Calculated properties

Mn2FeCo (space group I-4m2) | PBEsol (remark: doubtful) | lattice parameter a 3.456 Å | c-axis length 6.957 Å
Fe13Co2Ni (space group P4/mmm), Mn substituting for Co (site 1 of 2), 1 in 4 | r2SCAN | lattice parameter a 5.720 Å | c-axis length 5.700 Å | average nearest-neighbor distance at the 8-coordinate dopant site 2.525 Å | relative change in volume per atom 0.904 %
Ti₂S₂SeTe (space group Pm) | r²SCAN+D3(BJ) | lattice parameter a 6.039 Å | b lattice parameter 3.380 Å | c-axis length 6.882 Å | density ρ 4.566 g/cm^3 | average nearest-neighbour interatomic distance 2.482 Å | average distance from Ti to its 6 nearest neighbors 2.557 Å
Ba₃ZrRu₂O₉ (space group P6₃/mmc) | r2SCAN | lattice parameter a 5.801 Å | c-axis length 14.30 Å; vs measured: a = 5.783, c = 14.251 Å (diffraction)
WCo₅ (space group P-62m), Ta_W defect, 1 in 6 | PBEsol | lattice parameter a 4.362 Å | c-axis length 3.991 Å | average nearest-neighbor distance at the 12-coordinate dopant site 2.539 Å | relative change in volume per atom 0.468 %
CuIn (space group P6₃/mmc) | r2SCAN | lattice parameter a 7.796 Å | c-axis length 4.224 Å
InGa₄P₂Sb₃ (space group Cm), S_Sb defect (next to 2 Ga and 2 In), 1 in 9 | r2SCAN | lattice parameter a 7.178 Å | b lattice parameter 21.21 Å | c-axis length 4.166 Å | average nearest-neighbor distance at the 4-coordinate dopant site 2.575 Å | relative change in volume per atom -1.417 %
Hg₂Zn₃Te₅ (space group Cm) | HSE06 | lattice parameter a 14.78 Å | b lattice parameter 4.457 Å | c-axis length 10.93 Å | density ρ 6.541 g/cm^3 | average nearest-neighbour interatomic distance 2.695 Å | conventional unit cell angle β 119.4 deg